crystal, space group, case, functional, remark, result, observed
orthorhombic NiCo₂Ru₃WTi, I2₁2₁2₁, at 8 GPa, BEEF-vdW, -, density of electronic states g(E) within roughly 0.4 eV on either side of the Fermi level 1.016 states/eV per atom, -
ZrCoSi, Pnma, -1.5% biaxial strain in the (100) plane, r2SCAN+SOC, -, density of electronic states g(E) within roughly 0.4 eV on either side of the Fermi level 0.639 states/eV per atom, -
U2Fe3Si, P63/mmc, -, LDA (VWN), -, density of electronic states g(E) within roughly 0.4 eV on either side of the Fermi level 1.553 states/eV per atom, -
monoclinic CuLa₄O₇, C2/m, at 10 GPa, vdW-DF3-opt2, -, density of electronic states g(E) within roughly 0.4 eV on either side of the Fermi level 0.059 states/eV per atom, -
trigonal AlNi₄Hf₂Mg, P3̄m1, -, DFT (PBEsol), -, density of electronic states g(E) within roughly 0.4 eV on either side of the Fermi level 0.621 states/eV per atom, -
Mn3Ni2IrSi6, C2/m, -, DFT (PBEsol), -, density of electronic states g(E) within roughly 0.4 eV on either side of the Fermi level 0.478 states/eV per atom; Hill shear modulus 74.09 GPa; VRH Young's modulus 201.3 GPa; ν_VRH 0.358; longitudinal wave velocity of the polycrystalline aggregate 6.471 km s⁻¹; vt (polycrystal) 3.041 km s⁻¹, -
hexagonal NbWTa₂Se₈, P6̄m2, -, HSE06+D3(BJ), -, density of electronic states g(E) within roughly 0.4 eV on either side of the Fermi level 0.406 states/eV per atom, -
orthorhombic InPd₂Pt₃, Fddd, at 10 GPa, DFT (PBEsol), -, density of electronic states g(E) within roughly 0.4 eV on either side of the Fermi level 0.790 states/eV per atom, -
trigonal AuNiBa₆, P3̄1c, on the lattice of Ba6NiCu, DFT (r2SCAN), -, density of electronic states g(E) within roughly 0.4 eV on either side of the Fermi level 0.907 states/eV per atom; Hill shear modulus 7.33 GPa; VRH Young's modulus 18.56 GPa; C11 22.64 GPa; C12 8.07 GPa; C13 7.30 GPa, -
rhombohedral PdPt₃Te₈, R3̄m, -, rev-vdW-DF2, -, density of electronic states g(E) within roughly 0.4 eV on either side of the Fermi level 0.414 states/eV per atom, -
ScHfCoZn, P4mm, spins alternating (001) planes, TASK, -, density of electronic states g(E) within roughly 0.4 eV on either side of the Fermi level 0.463 states/eV per atom, -
W6Ru7, R-3m, -, DFT-LDA, -, density of electronic states g(E) within roughly 0.4 eV on either side of the Fermi level 1.001 states/eV per atom, -
monoclinic Lu₆O₃N₂, C2/m, +1.5% biaxial strain in the (100) plane, hybrid DFT (HSE06), -, density of electronic states g(E) within roughly 0.4 eV on either side of the Fermi level 0.293 states/eV per atom, -
trigonal Zr₂NbCr₃N₆, P3m1, on the lattice of Cr3NbTi2N6, DFT (PBEsol), -, density of electronic states g(E) within roughly 0.4 eV on either side of the Fermi level 0.468 states/eV per atom; near-EF spin polarization 22.89 %; largest atomic spin magnetic moment 2.027 Bohr magnetons, -
trigonal Ti₂Re₂S₃Te₅, P3m1, -, hybrid DFT (HSE06), -, density of electronic states g(E) within roughly 0.4 eV on either side of the Fermi level 0.406 states/eV per atom, -
monoclinic Ga₂AgBa₂O₆, C2/m, -, MVS, -, density of electronic states g(E) within roughly 0.4 eV on either side of the Fermi level 0.190 states/eV per atom, -
Hf3MnCo2, P-3m1, -, DFT (PBEsol), -, density of electronic states g(E) within roughly 0.4 eV on either side of the Fermi level 0.705 states/eV per atom; near-EF spin polarization 15.28 %; largest atomic spin magnetic moment 0.866 Bohr magnetons, -
CrPt2Cd, P4/mmm, -2.4% uniaxial strain along [110], DFT (PBEsol), -, density of electronic states g(E) within roughly 0.4 eV on either side of the Fermi level 0.685 states/eV per atom; largest atomic spin magnetic moment 1.992 Bohr magnetons; energy difference ΔE with respect to the unstrained lattice 5.205 meV/atom; uniaxial stress (tension positive) -4.576 GPa, -
9R-barium ruthenium trioxide, R3̄m, -0.75% uniaxial strain along [1-100], DFT (r2SCAN), -, density of electronic states g(E) within roughly 0.4 eV on either side of the Fermi level 0.588 states/eV per atom; energy difference ΔE with respect to the unstrained lattice 0.425 meV/atom; uniaxial stress (tension positive) -1.104 GPa, -
orthorhombic SnZn₅Ca₅Li, Imm2, -, GAM, -, density of electronic states g(E) within roughly 0.4 eV on either side of the Fermi level 0.580 states/eV per atom, -
monoclinic La₆As₃PSe₂, C2/m, -, DFT (r2SCAN), -, density of electronic states g(E) within roughly 0.4 eV on either side of the Fermi level 0.317 states/eV per atom; Hill shear modulus 42.55 GPa; VRH Young's modulus 106.6 GPa; ν_VRH 0.253; longitudinal wave velocity of the polycrystalline aggregate 4.649 km s⁻¹; vt (polycrystal) 2.675 km s⁻¹, -
tetragonal Fe₂Sr₃O₄Cl₂, I4/mmm, -, DFT (PBEsol), -, density of electronic states g(E) within roughly 0.4 eV on either side of the Fermi level 0.376 states/eV per atom; near-EF spin polarization -67.89 %; largest atomic spin magnetic moment 2.815 Bohr magnetons, ordered moment = 2.82 μB (for Fe)
trigonal Cr₂ZrSe₈, P3̄m1, on the lattice of ZrMo2Se8, DFT-LDA, -, density of electronic states g(E) within roughly 0.4 eV on either side of the Fermi level 0.733 states/eV per atom, -
trigonal Al₉Cu₄Ni₂, P3̄m1, -, LDA (VWN), -, density of electronic states g(E) within roughly 0.4 eV on either side of the Fermi level 0.241 states/eV per atom, -
Hf3Nb3N4O6, Amm2, -, hybrid DFT (HSE06), "doubtful: the average over energy may be far from the value at the Fermi level itself, and can even change the other way", density of electronic states g(E) within roughly 0.4 eV on either side of the Fermi level 0.175 states/eV per atom, -
orthorhombic Fe₄NbHf₂Ge₄, Immm, spins ferromagnetic, DFT-LDA, -, density of electronic states g(E) within roughly 0.4 eV on either side of the Fermi level 0.932 states/eV per atom; near-EF spin polarization -26.94 %; largest atomic spin magnetic moment 1.266 Bohr magnetons, -
Ti2RhNiAg2Al2, Fmm2, -, hybrid DFT (HSE06), -, density of electronic states g(E) within roughly 0.4 eV on either side of the Fermi level 0.394 states/eV per atom, -
monoclinic Al₂Au₅, C2/c, -, DFT-LDA, -, density of electronic states g(E) within roughly 0.4 eV on either side of the Fermi level 0.273 states/eV per atom, -
tetragonal ZnPt₅Fe₂, I4/mmm, no spin, DFT-LDA, -, density of electronic states g(E) within roughly 0.4 eV on either side of the Fermi level 1.422 states/eV per atom, -
triclinic Nb₂VCr₂N₅, P1, Cm order, DFT (r2SCAN), -, density of electronic states g(E) within roughly 0.4 eV on either side of the Fermi level 0.310 states/eV per atom; near-EF spin polarization 25.42 %; largest atomic spin magnetic moment 2.524 Bohr magnetons; total-energy difference E − E(ordered C2/m) 13.82 meV/atom, -
tetragonal Mn₂Ba₃S₆, I4/mmm, no spin, BEEF-vdW, -, density of electronic states g(E) within roughly 0.4 eV on either side of the Fermi level 1.151 states/eV per atom, -
triclinic Au₃AgO₄, P1, -, DFT (r2SCAN), -, density of electronic states g(E) within roughly 0.4 eV on either side of the Fermi level 0.224 states/eV per atom; energy per atom referenced to the P1̄-ordered phase with 46% unlike pairs 2.191 meV/atom, -